Within SevenNet-l3i5 (machine-learned potential), Co2Ni2Cu3Pd [#25] is found to have a heat of formation of 0.0 eV per atom.
Experimentally, CaC2 (I4/mmm) has a formation enthalpy of -59.1 kJ/mol, or -0.204 eV/atom (298 K). CaC2-II was studied in PBE (remark: doubtful: it includes the strain energy of another functional's geometry), where its heat of formation equals -0.1 eV per atom.
Within r2SCAN, Pd5PtGe3 [Amm2] is found to have a heat of formation of -0.5 eV per atom.
When ZrTiO4 (Pbcn) is measured, the formation enthalpy is -2024.1 kJ/mol, or -3.4964 eV/atom (298 K). ordered Zr0.5Ti0.5O2 [#109] was studied in PBEsol, where its heat of formation equals -3.3 eV per atom.
Within PBE, InGaBi2 [R-3m] is found to have a heat of formation of 0.1 eV per atom.
Sr4NbSnTi2O12 [I4/mmm] was studied in MACE-MPA-0 (machine-learned potential), where its heat of formation equals -3.0 eV per atom.
ZnGePAs [#160] was studied in PBEsol (remark: doubtful: it includes the strain energy of another functional's geometry), where its heat of formation equals 0.0 eV per atom.
Within PBE, CdSnO2 [#8] is found to have a heat of formation of -1.1 eV per atom.
MgPtO2 [R-3m] was studied in MACE-MPA-0 (machine-learned potential), where its heat of formation equals -1.6 eV per atom.
Within PBE, HfTi3S7O [Amm2] is found to have a heat of formation of -1.4 eV per atom.
In the lab, GeO2 (P3221) shows a formation enthalpy of -550 kJ/mol, or -1.9 eV/atom (298 K, thermochemical tables). Within PBEsol, alpha-quartz GeO2 [P3221] is found to have a heat of formation of -1.7 eV per atom.
Within PBE+D3(BJ), an ultrathin sheet of ordered InSe0.5S0.5 [#156] (1 layer) is found to have a heat of formation of -0.5 eV per atom.